formula & space group & functional & theoretical band gap Eg [eV] & measured \\
\hline
Ca3RhZn & Pmmn & r2SCAN meta-GGA & 0.00 & - \\
C20H30Se & C2 & r²SCAN+rVV10 & 3.87 & - \\
Ba2SSe3Si & P21/m & r²SCAN+rVV10 & 2.88 & - \\
AgCuMg3PdY3 & P-6 & r2SCAN meta-GGA & 0.00 & - \\
laurionite-type HIOSr & - & HSE06 hybrid DFT & 4.87 & - \\
BaCuSeTe2Y & Cmcm & r²SCAN+rVV10 & 0.81 & - \\
Cl3H2Zr & P63/mmc & HSE06 hybrid DFT & 0.00 & - \\
ClGd3O4 & Cmcm & HSE06 hybrid DFT & 5.44 & - \\
As3Au2La2 & C2/m & HSE06 hybrid DFT & 0.00 & - \\
AgCuScSe3 & Cmcm & HSE06 hybrid DFT & 0.00 & - \\
C11H20Cl2GeN2 & Cc & HSE06 hybrid DFT & 4.55 & - \\
CeN4Rb2U & P2/m & HSE06 hybrid DFT & 2.55 & - \\
NiSnTe4 & P2/m & HSE06 hybrid DFT & 0.00 & - \\
AgFeS2 & I-42d & GW (G₀W₀@r²SCAN) & 1.59 & AgFeS2 (I-42d): band gap 0.88 eV (nanostructure, optical measurements on nanowire ensembles) \\
SnGe3Se4 & Pm & HSE06 hybrid DFT & 1.19 & - \\
Bi2Ca2Se5 & P-3m1 & HSE06 hybrid DFT & 1.44 & - \\